{"formula": "CoNiSi4", "case": "(11-20) film, ~9 Å thick ({110} of the parent cubic lattice)", "xc": "DFT-PBE", "theoretical E_gap [eV]": 0.00}
{"formula": "TiSnS4", "sg": "Imma", "case": "(110) surface, 10.2 Å film", "xc": "DFT-PBE", "theoretical E_gap [eV]": 0.86}
{"formula": "B2 CoFe(110) slab", "case": "film thickness 11.9 Å", "xc": "DFT-PBEsol", "theoretical E_gap [eV]": 0.00, "observed": "bulk CoFe (phase not stated): band gap 0 eV (metallic, no gap)"}
{"formula": "As5Ga4In(100) slab", "sg": "Imm2, orthorhombic", "case": "film thickness 8.3 Å", "xc": "HSEsol", "theoretical E_gap [eV]": 1.67, "observed": "Ga0.8In0.2As (alloy, F-43m): band gap 1.13 eV (film, 300 K, direct; epitaxial single crystal on (100) GaAs, n = 1e17-1e18 cm-3, electroreflectance)"}
{"formula": "Se2Te", "sg": "P1, triclinic", "xc": "PBEsol0", "theoretical E_gap [eV]": 0.93}
{"formula": "Al2BInP4(11-20) slab", "sg": "P3m1, trigonal", "case": "film thickness 7.5 Å", "xc": "DFT (r2SCAN)", "theoretical E_gap [eV]": 1.60}
{"formula": "rutile O2Sn(001) slab", "sg": "P42/mnm, tetragonal", "case": "film thickness 4.8 Å", "xc": "revPBE", "theoretical E_gap [eV]": 0.47, "observed": "bulk O2Sn (P42/mnm): band gap 3.59 eV"}
{"formula": "β-N4Si3", "xc": "WC", "theoretical E_gap [eV]": 4.03, "observed": "N4Si3 (amorphous): band gap 5.0 eV (stoichiometric)"}
{"formula": "AlO4Ta(110) slab", "sg": "I41md, tetragonal", "case": "film thickness 9.2 Å", "xc": "DFT (r2SCAN)", "theoretical E_gap [eV]": 3.54}
{"formula": "AlAs4Ga3", "sg": "Cm, monoclinic", "xc": "HSE06@PBE", "theoretical E_gap [eV]": 1.49, "observed": "Ga0.75Al0.25As (alloy, F-43m): band gap 1.81 eV (film, 300 K, direct, reflectivity)"}
{"formula": "PbSnO2", "sg": "P4mm", "case": "sheet, 3 layers", "xc": "DFT (r2SCAN)", "remark": "doubtful: the gap is so narrow that the bands may be crossed or inverted", "theoretical E_gap [eV]": 0.13}
{"formula": "NbO5Ta", "sg": "Pmn21, orthorhombic", "xc": "hybrid DFT (HSE06)", "theoretical E_gap [eV]": 3.57}
{"formula": "AsIn2P(11-20) slab", "sg": "R-3m, rhombohedral", "case": "film thickness 5.9 Å", "xc": "DFT-PBE", "theoretical E_gap [eV]": 0.00}
{"formula": "AlAs2Ga2InSb2", "sg": "Cm, monoclinic", "xc": "optB88-vdW", "theoretical E_gap [eV]": 0.00}
{"formula": "W2FeB2", "sg": "Immm", "case": "(100) surface, 11.1 Å film", "xc": "DFT-PBEsol", "remark": "doubtful", "theoretical E_gap [eV]": 0.00}
{"formula": "Mg(10-11) slab", "sg": "R-3m, rhombohedral", "case": "film thickness 11.0 Å", "xc": "LDA (VWN)", "theoretical E_gap [eV]": 0.00, "observed": "bulk Mg (hex, P63/mmc): band gap 0 eV (a metal, no gap)"}
{"formula": "4H-Se2Sn", "case": "sheet, layer count 3", "xc": "r²SCAN+D3(BJ)", "theoretical E_gap [eV]": 0.78, "observed": "bulk Se2Sn (CdI2 type, P-3m1): band gap 0.97 eV (single crystal, 300 K, indirect, forbidden transitions, optical absorption edge)"}
{"formula": "rhombohedral BN", "case": "sheet, layer count 2", "xc": "DFT (r2SCAN)", "theoretical E_gap [eV]": 5.07, "observed": "BN (R3m): optical gap 6.15 eV (film, 1 layer, 4 K, deep-UV reflectance contrast)"}
{"formula": "InAl2Sb3", "sg": "P3m1", "case": "(11-20) surface, 8.9 Å film", "xc": "HSE06@PBE", "theoretical E_gap [eV]": 1.36}
{"formula": "TaTi(010) slab", "sg": "Cmmm, orthorhombic", "case": "film thickness 9.3 Å", "xc": "DFT-PBEsol", "theoretical E_gap [eV]": 0.00}
{"formula": "Mo2S3Se", "sg": "Cm, monoclinic", "xc": "LDA (VWN)", "theoretical E_gap [eV]": 0.66, "observed": "Mo2S3Se (alloy, P63/mmc): optical gap 1.79 eV (1 layer, photoluminescence)"}
{"formula": "LaSbO4", "sg": "Cmc21", "xc": "hybrid DFT (HSE06)", "theoretical E_gap [eV]": 3.97}
{"formula": "LaAgOS", "sg": "P4/nmm", "case": "(100) surface, 4.1 Å film", "xc": "DFT-PBEsol", "theoretical E_gap [eV]": 1.58}
{"formula": "GeHfO4", "sg": "Cmmm, orthorhombic", "xc": "DFT-PBE", "theoretical E_gap [eV]": 1.54}
{"formula": "AlInO3", "sg": "R-3c, rhombohedral", "xc": "HSE06@PBE", "theoretical E_gap [eV]": 3.57}
{"formula": "CdMgSSe", "sg": "R3m", "xc": "DFT-PBE", "theoretical E_gap [eV]": 1.61}
{"formula": "zinc-blende CdSe", "sg": "F-43m", "case": "(110) surface, 4.3 Å film", "xc": "HSE06@PBE", "theoretical E_gap [eV]": 2.70, "observed": "bulk CdSe (zincblende, F-43m): band gap 1.7 eV (300 K)"}
{"formula": "2H ε-GaSe", "xc": "HSE06@PBE", "theoretical E_gap [eV]": 1.49, "observed": "band gap 2.01 eV (hexagonal layered, 300 K, photoluminescence)"}
{"formula": "anatase-type O2Zr(100) slab", "case": "film thickness 8.1 Å", "xc": "HSE06@PBE", "theoretical E_gap [eV]": 5.74, "observed": "bulk O2Zr (phase not stated): band gap 5.7 eV (approximate)"}
{"formula": "GaIn2Sb3(11-20) slab", "sg": "P3m1, trigonal", "case": "film thickness 6.8 Å", "xc": "AM05", "theoretical E_gap [eV]": 0.16}
{"formula": "SnPb2CGe2", "sg": "I-4m2", "case": "(100) surface, 6.2 Å film", "xc": "DFT-PBE", "theoretical E_gap [eV]": 0.00}
{"formula": "LiPS3(110) slab", "sg": "C2/m, monoclinic", "case": "film thickness 22.5 Å", "xc": "PBE0@PBE", "theoretical E_gap [eV]": 3.77}